{"compound": "Nb10C7", "space_group": "C2/m", "method": "DFT-r2SCAN", "remark": "doubtful: it includes the strain energy of another functional's geometry", "formation energy [eV/atom]": -0.67}
{"compound": "(10-11)-oriented AlB2-type ScB2 surface", "system": "12.8 Å thick film", "method": "vdW-DF3-opt2", "density of states within about 0.2 eV of the Fermi level [states/eV per atom]": 0.298}
{"compound": "(001)-oriented Ti3Ni2Si4 surface", "space_group": "C2/m", "system": "20.4 Å thick film", "method": "DFT (LDA)", "density of states within about 0.2 eV of the Fermi level [states/eV per atom]": 0.560}
{"compound": "InGa3P2As2", "space_group": "P-4m2", "system": "neutral Ga-on-In antisite, 32-atom cell, from the pure elements", "method": "PET-OMAD-S (machine-learned potential)", "formation energy [eV]": -0.34}
{"compound": "(11-20)-oriented CaYPt4In2 surface", "space_group": "P-6m2", "system": "6.8 Å thick film", "method": "DFT-HSE06", "remark": "doubtful", "density of states within about 0.2 eV of the Fermi level [states/eV per atom]": 0.318}
{"compound": "(101)-oriented Nb3B2 surface", "space_group": "P4/mbm", "system": "4.3 Å thick film", "method": "r²SCAN+SOC", "work function [eV]": 3.71, "experimental value": "Nb3B2 (P4/mbm): work function 3.3 eV (thermionic emission)"}
{"compound": "Hf3ZrO", "space_group": "Pm-3m", "method": "DFT-HSE06", "computed band gap [eV]": 0.00}
{"compound": "(010)-oriented RuAgO4 surface", "space_group": "P-1", "system": "9.6 Å thick film", "method": "r²SCAN+D3(BJ)-ATM", "remark": "doubtful: it includes the strain energy of another functional's geometry", "surface energy [J/m2]": 0.50}
{"compound": "ZrRhAl2", "space_group": "P4/mmm", "system": "neutral aluminum vacancy, supercell of 32 atoms", "method": "DFT-r2SCAN", "mean outward shift of the defect site's first shell of neighbours [Å]": 0.006, "largest shift of a host atom [Å]": 0.068}
{"compound": "Eu2SO6", "space_group": "C2/c", "system": "neutral H interstitial, 36-atom cell, from the pure elements", "method": "DFT-PBEsol", "formation energy [eV]": -0.99}
{"compound": "B2 ScZn", "space_group": "Pm-3m", "method": "DFT-HSE06", "remark": "doubtful: it includes the strain energy of another functional's geometry", "formation energy [eV/atom]": -0.40, "experimental value": "formation enthalpy -83 kJ/mol (298 K, high-temperature direct synthesis calorimetry)"}
{"compound": "(010)-oriented YHOSe surface", "space_group": "P21/m", "system": "11.8 Å thick film", "method": "DFT-HSE06", "computed band gap [eV]": 3.40}